YSc₂N₃ (space group P2/m) was studied in SevenNet-l3i5 (machine-learned potential), where its volume equals 12.7 Å³/atom.
MnAu2 (space group I4/mmm) was studied in PET-OMat-S (machine-learned potential), where its volume equals 16.9 Å³/atom.
TiHfSe₂Te₂ (space group Pm) was studied in PBE+D3(BJ), where its volume equals 24.7 Å³/atom.
Within PBEsol, C15 MgZn₂ is found to have a volume of 16.0 Å³/atom. As measured, MgZn2 (P63/mmc) has a volume of 16.23 Å³/atom (diffraction).
ordered Bi₂Se₀.₇₅S₀.₂₅ (space group P3m1) ([0001] axis strained uniaxially by +1.6%) was studied in GFN1-xTB (tight binding) (remark: doubtful: it relaxed to a cell whose proportions differ from the given one's by over 8%), where its volume equals 28.0 Å³/atom.
O3-lithium chromium oxide was studied in r2SCAN (remark: not the ground state), where its volume equals 8.8 Å³/atom. In the lab, LiCrO2 (R-3m) shows a volume of 8.76 Å³/atom (diffraction).
Within PBEsol, TiWAl₆ (space group C2/m) is found to have a volume of 15.1 Å³/atom.
Within PET-OMat-S (machine-learned potential), GaAlSe3 (space group C2/m) (+1% biaxial strain in the (001) plane) is found to have a volume of 23.4 Å³/atom.
PtCoSi (space group F-43m) was studied in PBE, where its volume equals 14.0 Å³/atom.
Within PET-OMat-S+D3(BJ) (machine-learned potential), Bi2TiWO8 (space group C2) (-1.2% uniaxial strain along [010]) is found to have a volume of 12.9 Å³/atom.
Within PET-OMAD-S (machine-learned potential), SnO2 (space group P42/nmc) is found to have a volume of 11.4 Å³/atom. When SnO2 (P42/mnm) is measured, the volume is 11.92 Å³/atom (diffraction).
Within PET-OMat-S (machine-learned potential), Mn₃SnC (space group Pm3̄m) ((001) plane strained biaxially by -1%) is found to have a volume of 11.6 Å³/atom.
cadmium tin arsenide (space group P4̄m2) was studied in revPBE, where its volume equals 30.6 Å³/atom.
DyZn (space group Pm3̄m) was studied in PBE, where its volume equals 23.6 Å³/atom.
Within PBEsol, FeCoNi (space group P3m1) is found to have a volume of 10.6 Å³/atom.
Sn (space group P63/mmc) was studied in revPBE, where its volume equals 37.4 Å³/atom. Experimentally, Sn (I41/amd) has a volume of 27.05 Å³/atom (diffraction).
double perovskite Sr2FeCoO6 (space group Fm-3m) was studied in PET-OMat-S (machine-learned potential), where its volume equals 11.7 Å³/atom.
Within PBEsol, PbSrZr₂O₆ (space group P4/mmm) is found to have a volume of 14.1 Å³/atom.
Within PBE, SnGe (space group R-3m) is found to have a volume of 30.4 Å³/atom.
Within RPBE, iron (space group Im3̄m) (bcc starting configuration) is found to have a volume of 11.8 Å³/atom. Measurements on it find a volume of 11.76 Å³/atom (298 K, diffraction).
MnFe₂Co₄Ni₅ (space group Pmmm) (at a pressure of 12 GPa) was studied in MACE-MPA-0 (machine-learned potential), where its volume equals 10.6 Å³/atom.
Au3Cd3AlAs (space group Pmm2) was studied in PBEsol, where its volume equals 18.4 Å³/atom.
Within AM05, MgZnPI (space group P3m1) (-0.8% biaxial strain in the (0001) plane) is found to have a volume of 27.8 Å³/atom.
cubic lithium niobate was studied in r2SCAN, where its volume equals 12.2 Å³/atom. Experimentally, LiNbO3 (R3c) has a volume of 10.62 Å³/atom (300 K, diffraction).